First-principles data

We ran GGA-PBE on cubic Fe1 Ni3 O4 (space group Pm-3m) (remark: not the ground state) and found that its mean atomic volume is 9.6 Å3/atom.

We ran PET-OMAD-S+D3(BJ) (machine-learned potential) on HfZrBr8 (space group P2) and found that its mean atomic volume is 29.4 Å3/atom.

We ran MACE-MPA-0 (machine-learned potential) on rhombohedral Ni2 Sb2 Sr1 Ti1 (space group R3m) and found that its mean atomic volume is 21.7 Å3/atom.

When Na4SiGeS5O (space group Cm) is calculated with GGA-PBE, the mean atomic volume is 23.3 Å3/atom.

When rhombohedral Ge1 Si3 (space group R3m) is calculated with PET-OMAD-S (machine-learned potential), the mean atomic volume is 20.6 Å3/atom.

We ran GGA-PBEsol on PtRb₂Cl₄ (space group P4/mmm) and found that its mean atomic volume is 31.6 Å3/atom.

When Na5CuSb2 (space group R-3m) is calculated with GGA-PBEsol, the mean atomic volume is 26.2 Å3/atom.

We ran PET-MAD-S 1.6 (machine-learned potential) on rhombohedral Ag1 Cu1 Si1 Sr1 (space group R3m) and found that its mean atomic volume is 21.4 Å3/atom.

We ran GGA-PBEsol on hexagonal Co3 Ge2 (space group P-6m2) and found that its mean atomic volume is 12.5 Å3/atom.

When cubic germanium (Ge) (space group Ia-3) is calculated with GGA-PBE, the mean atomic volume is 22.0 Å3/atom. As measured, Ge (Fd-3m) has a volume of 22.64 Å³/atom (298 K, diffraction).

When monoclinic Cd1 Mg2 O2 S1 Te1 Zn1 (space group Pm) is calculated with revTPSS (remark: doubtful: this method may have relaxed the cell to another structure than the given one), the mean atomic volume is 18.1 Å3/atom.

When Ga5N3As2 (space group Cm) is calculated with GGA-PBE, the mean atomic volume is 16.1 Å3/atom.

When orthorhombic Co2 Fe3 (space group Fmmm) is calculated with GGA-PBEsol, the mean atomic volume is 11.0 Å3/atom.

When wurtzite cadmium telluride (space group P6<sub>3</sub>mc) is calculated with PET-OMat-S (machine-learned potential), the mean atomic volume is 36.4 Å3/atom. As measured, CdTe (F-43m) has a volume of 34.01 Å³/atom (diffraction).

We ran GGA-PBEsol on tetragonal Cd1 Mg1 Te2 (space group I-42d) and found that its mean atomic volume is 33.8 Å3/atom.

We ran PET-OMat-S (machine-learned potential) on monoclinic Hf2 N5 W2 (space group C2/m) and found that its mean atomic volume is 11.5 Å3/atom.